Calculated properties

optB88-vdW run on Re₂VS₄Te₂ (P3m1, no. 156) finished: computed energy band gap = 0.00 eV
hybrid DFT (HSE06) run on Y₂SnTe₄ (Cm, no. 8), at 2 GPa finished: computed energy band gap = 0.89 eV
MVS run on Y₂Co₆Al₃B (P6̄m2, no. 187), -3% uniaxial strain along [0001] finished: computed energy band gap = 0.00 eV
mTASK run on Cd₆S₂SeTe₃ (Cm, no. 8) finished: computed energy band gap = 1.86 eV
hybrid DFT (HSE06) run on MnZn₂Al₆ (P6̄2c, no. 190) finished: computed energy band gap = 0.00 eV
hybrid DFT (HSE06) run on cubic Hf₃N₄, +1.2% uniaxial strain along [111] finished: computed energy band gap = 1.95 eV; vs experimental value: unstrained Hf3N4 (I-43d): band gap = 1.8 eV (at an unstated temperature, by x-ray absorption and emission)
rVV10 run on epsilon-Ti₂N (P4₂/mnm, no. 136), +2.4% biaxial strain in the (100) plane, other dimensions held finished: computed energy band gap = 0.00 eV
rev-vdW-DF2 run on Pd₃Au₂Sn₃ (R3̄m, no. 166) finished: computed energy band gap = 0.00 eV
DFT (r2SCAN) run on La₆UO₁₂ (R3̄, no. 148), +1.5% biaxial strain in the (0001) plane, other dimensions held finished: computed energy band gap = 2.24 eV
hybrid DFT (HSE06) run on Zr3TiNb2Ge4 (Amm2), +2.25% shear strain between [001] and [010] finished: computed energy band gap = 0.00 eV
HSE06+D3(BJ) run on C6H9InF3NO (P21/c) finished: computed energy band gap = 4.98 eV
hybrid DFT (HSE06) run on Hf3VO8 (P-4m2) finished: computed energy band gap = 1.44 eV